Crystal & Space group & Case & Theory & Remark & Calculated energy band gap [eV] & expt. \\
\hline
Hf3GaO & Cmcm & - & DFT (PBEsol) & - & 0.0 & - \\
AuAg(001) surface & Pmma & 10.0 Å thin film & DFT (LDA) & - & 0.0 & - \\
Zn$_{2}$GaNO$_{2}$(100) surface & Cmc2$_{1}$ & 14.4 Å thin film & DFT (r2SCAN) & - & 1.8 & - \\
SnSSe & C2/m & - & HSE06+D3 & - & 1.6 & SnSSe (alloy, P-3m1): band gap 1.59 eV (nanostructure, diffuse reflectance) \\
Zn$_{2}$Cd$_{2}$S$_{3}$Se & Pmm2 & - & DFT (r2SCAN) & - & 1.7 & - \\
EuAl2Ge2 & P-3m1 & (11-20) surface, 4.2 Å film & HSE12 & doubtful & 0.9 & - \\
MgLa2NbO6 & R-3 & (11-20) surface, 5.7 Å film & hybrid DFT (HSE06) & - & 0.3 & - \\
YPt$_{2}$Cu(100) surface & I4/mmm & 10.2 Å thin film & DFT (PBEsol) & - & 0.0 & - \\
Rb$_{3}$CoH$_{6}$(110) surface & Fm$\bar{3}$m & 11.9 Å thin film & hybrid DFT (HSE06) & - & 2.9 & - \\
TaNb$_{2}$Ag$_{6}$ & R$\bar{3}$m & - & vdW-DF-C09 & - & 0.0 & - \\
FeCo$_{5}$Ni$_{2}$(100) surface & I4/mmm & 5.2 Å thin film & hybrid DFT (HSE06) & - & 0.0 & - \\
BaPdTe & I41md & - & r2SCAN+SOC & - & 0.6 & - \\
Mg$_{2}$La$_{8}$In(001) surface & C2/m & 7.6 Å thin film & r2SCAN+SOC & - & 0.0 & - \\
CoPtGe$_{4}$ & R$\bar{3}$m & - & BEEF-vdW & - & 0.0 & - \\
Mn$_{3}$SiC & I4/mcm & - & DFT (PBEsol) & doubtful & 0.0 & - \\
Cd$_{2}$HgMgTe$_{4}$ & P1 & - & GW (G0W0 from PBEsol) & - & 1.1 & - \\
CoCu$_{2}$Al$_{3}$(11$\bar{2}$0) surface & P3m1 & 8.2 Å thin film & hybrid DFT (HSE06) & - & 0.0 & - \\
lithium azide (LiN3) & C2/m & (010) surface, 8.2 Å film & HISS & - & 5.7 & - \\
Cr$_{3}$N & P6$_{3}$22 & - & DFT (LDA) & - & 0.0 & - \\
Ti2Rh6B & Fm-3m & (111) surface, 13.5 Å film & DFT (r2SCAN) & - & 0.0 & - \\
Co$_{2}$ZnGe(110) surface & P4/mmm & 4.0 Å thin film & PBEsol+DMFT & - & 0.0 & - \\
NbRu5Si4 & P4/mmm & - & OFR2 & - & 0.0 & - \\
SrZn$_{2}$Sn$_{2}$(010) surface & P2$_{1}$/m & 9.0 Å thin film & DFT (LDA) & - & 0.0 & - \\
BaCa$_{2}$Sn(110) surface & Cmcm & 9.5 Å thin film & DFT (PBEsol) & - & 0.0 & - \\
RbLiRuF$_{6}$(11$\bar{2}$0) surface & P312 & 5.3 Å thin film & hybrid DFT (HSE06) & doubtful: the run may have ended in a false, metastable or unconverged electronic or spin state & 2.6 & - \\
ScAgW$_{2}$O$_{8}$ & I$\bar{4}$m2 & - & DFT (r2SCAN) & - & 1.7 & - \\
TaMn$_{5}$Al$_{4}$ & P4/mmm & - & hybrid DFT (HSE06) & - & 0.0 & - \\
SrNiCuSi(11$\bar{2}$0) surface & P$\bar{6}$m2 & 10.1 Å thin film & DFT (PBEsol) & - & 0.0 & - \\
AuZn(001) surface & P2$_{1}$3 & 5.0 Å thin film & hybrid DFT (HSE06) & - & 0.0 & bulk AuZn (CsCl type, Pm-3m): band gap 0 eV (a metal, no gap) \\
Hg$_{3}$Zn$_{2}$SeTe$_{4}$(010) surface & Imm2 & 4.4 Å thin film & hybrid DFT (HSE06) & - & 2.0 & - \\
CaS2O6 & R3 & - & HSE06+D3 & - & 7.3 & - \\
D019 WIr$_{3}$(0001) surface & - & 4.4 Å thin film & DFT (PBEsol) & - & 0.0 & - \\